Crystal & Space group & Case & Theory & Remark & Volume [Å³ per atom] & expt. \\
\hline
LaZr$_{3}$ & Pmm2, orthorhombic & - & DFT (PBEsol) & - & 24.6 & - \\
W$_{2}$Au$_{3}$Zn & P4/mmm, tetragonal & - & PET-OMat-S (machine-learned potential) & - & 16.5 & - \\
YRh2NiB & P4/mmm & - & PET-OMat-S (machine-learned potential) & - & 14.2 & - \\
silver gallium selenide & P3m1, trigonal & - & MS2 & - & 25.3 & AgGaSe2 (I-42d): volume 24.42 Å³/atom (diffraction) \\
SnB$_{2}$TiS$_{6}$ & R-3, rhombohedral & +1% (0001) biaxial strain & DFT-LDA & - & 18.9 & - \\
ordered HgSe$_{0.75}$S$_{0.25}$ & Amm2, orthorhombic & -1.5% strain applied along the [010] axis & MACE-MPA-0 (machine-learned potential) & - & 31.5 & - \\
Ti2Ag & I4/mmm & -1.5% uniaxial strain along [001] & LAK & - & 18.0 & - \\
Cd3IrAu2 & P4/mmm & - & rMS-RPBEl & doubtful: it relaxed to a cell whose proportions differ from the given one's by over 8% & 17.8 & - \\
TaAu & P4/mmm, tetragonal & - & EAM (force field) & doubtful: it relaxed to a cell whose proportions differ from the given one's by over 8% & 17.9 & - \\
Mg3HfZr2Ni6 & Immm & - & PET-OMat-S (machine-learned potential) & - & 15.1 & - \\
SrMgBr$_{2}$ & R-3m, rhombohedral & - & HSE06 hybrid DFT & - & 51.0 & - \\
ordered Zr$_{0.5}$Ti$_{0.5}$PtSi & P-4m2, tetragonal & -3% (001) biaxial strain & DFT-LDA & - & 16.9 & - \\
ordered In$_{0.75}$Al$_{0.25}$As$_{0.75}$Sb$_{0.25}$ & Pmm2, orthorhombic & - & HSE06 hybrid DFT & - & 28.4 & - \\
Hf$_{2}$RhNiCu$_{2}$Al$_{2}$ & P-4m2, tetragonal & - & DFT (PBEsol) & - & 14.5 & - \\
LiAg$_{3}$TiSe$_{4}$ & P-43m, cubic & - & MS-B86bl & - & 25.7 & - \\
InNiCu2Sn8 & I4/mmm & - & r2SCAN meta-GGA & - & 23.7 & - \\
Pb5SeTe4 & C2/m & +2% biaxial strain in the (010) plane & DFT (PBEsol) & - & 33.2 & - \\
CdHg$_{6}$S$_{7}$ & R3m, rhombohedral & - & Stillinger-Weber (force field) & - & 25.1 & - \\
Cs2Sb2SSe3 & P1 & - & r2SCAN meta-GGA & - & 40.5 & - \\
Sr$_{3}$MgCo$_{2}$O$_{6}$ & C2, monoclinic & - & MACE-MPA-0 (machine-learned potential) & not the ground state & 15.7 & - \\
Pd$_{5}$ZnAs & P4/mmm, tetragonal & - & DFT-LDA & - & 14.7 & - \\
HfAl5 & Cmmm & +1% uniaxial strain along [001] & vdW-DF-cx & - & 16.9 & - \\
La$_{3}$CuAl$_{3}$Si$_{2}$ & P-62m, hexagonal & - & HSE03 & - & 22.1 & - \\
TiIrZnAl & F-43m & - & PET-OMat-S (machine-learned potential) & - & 14.6 & - \\
Cs4ClBr3 & Pm-3m & - & r2SCAN meta-GGA & - & 47.6 & - \\
ZnN & F-43m, cubic & - & HSE06 hybrid DFT & - & 11.8 & - \\
ordered Si$_{0.5}$Ge$_{0.1}$Sn$_{0.4}$ & R3m, rhombohedral & - & rev-vdW-DF2 & - & 26.9 & - \\
GaAlO$_{3}$ & R3m, rhombohedral & - & r²SCAN+D3(BJ) & - & 10.0 & - \\
GeBiTe3 & R-3 & +3% uniaxial strain along [1-100] & rVV10 & - & 35.0 & - \\
D019 Fe$_{3}$Sn & - & +2.4% (0001) biaxial strain & r2SCAN meta-GGA & - & 14.6 & unstrained Fe3Sn (P63/mmc): volume 13.98 Å³/atom (diffraction) \\
β-molybdenum monoboride & Cmcm, orthorhombic & - & MACE-MPA-0 (machine-learned potential) & - & 10.4 & MoB (I41/amd): volume 10.23 Å³/atom (diffraction) \\
ordered GeS$_{0.25}$Se$_{0.25}$Te$_{0.5}$ & R3m, rhombohedral & P = 1.5 GPa & PET-MAD-S 1.6 (machine-learned potential) & - & 23.9 & - \\